Hf$_2$ZnN(001) slab in Cmcm | r2SCAN | E$_{surf}$: 1.79 J m⁻²
Sc$_3$AsTe$_3$(110) slab in I4$_1$32 | r2SCAN | E$_{surf}$: 0.51 J m⁻²
La$_4$WSi$_5$O$_{18}$ in P1 | HSE06 | calculated band gap: 2.78 eV
BaTl2Sb in P4/mmm | r2SCAN+rVV10 | ΔE$_f$: -0.56 eV/atom
Zr4SiC3 in P63/mmc, neutral Si vacancy, Si-rich | r2SCAN | E$_{form}$: 1.62 eV
full-Heusler ScAu$_2$Al, compare: mixture | PBEsol | V$_{PBEsol}$: 17.23 A^3/atom | PBEsol formation enthalpy ΔH$_f$ at 0 K: -0.741 eV/atom
KSrP in Pnma | r2SCAN | magnetization M: 0.00 μ_B/atom
HfPtAl in P-62c, pH: 7 | a Pourbaix diagram (r2SCAN, with tabulated energies of ions and oxides) | Pourbaix decomposition energy at pH 7 and 1.23 V: 5.70 eV/atom | fraction of non-O, non-H atoms dissolved or released as gas at pH 7 and 1.23 V: 0.00 % | volume ratio of oxygen-containing solid products to the parent phase at pH 7 and 1.23 V: 2.2
InAlSb$_2$ in P-4m2 | DD-RSH-CAM with spin-orbit coupling | calculated DD-RSH-CAM minimum direct gap minus fundamental gap: 0.00 eV
Ca$_2$TiO$_4$ in Pbam | r2SCAN | bulk modulus B: 143 GPa
CaO2 in Pa-3, (210) surface | r2SCAN | E$_{surf}$: 0.88 J m⁻²
TlIn$_7$Te$_4$Se$_{16}$ in I-4 | DD-r2SCANH with spin-orbit coupling | calculated band gap: 1.87 eV